{"compound": "MnZrO3", "space_group": "R3c", "method": "PBEsol", "remark": "not the ground state", "magnetic moment per atom [μB/atom]": 1.0}
{"compound": "FeCoPtNi", "space_group": "Pmmm", "method": "vdW-DF-C09", "magnetic moment per atom [μB/atom]": 1.4, "experimental value": "Fe0.25Co0.25Ni0.25Pt0.25 (alloy, Fm-3m): saturation moment per atom = 1.464 μB (magnetization isotherm at 50 K)"}
{"compound": "SrV2P4O14", "space_group": "P-1", "method": "PBEsol+U", "magnetic moment per atom [μB/atom]": 0.2}
{"compound": "ThFe2", "space_group": "Fd-3m", "system": "under 6 GPa pressure", "method": "LDA", "magnetic moment per atom [μB/atom]": 0.9}
{"compound": "MnC2O6", "space_group": "P2_1/c", "method": "LDA", "magnetic moment per atom [μB/atom]": 0.3}
{"compound": "Fe2PBr", "space_group": "R-3m", "system": "under 6 GPa pressure", "method": "PBE", "magnetic moment per atom [μB/atom]": 0.5}
{"compound": "MnRu3", "space_group": "R-3m", "method": "PBEsol", "remark": "not the ground state", "magnetic moment per atom [μB/atom]": 1.0}
{"compound": "FeNiO2", "space_group": "C2/m", "system": "under uniaxial strain of -1% in the [010] direction", "method": "PBEsol", "magnetic moment per atom [μB/atom]": 0.0}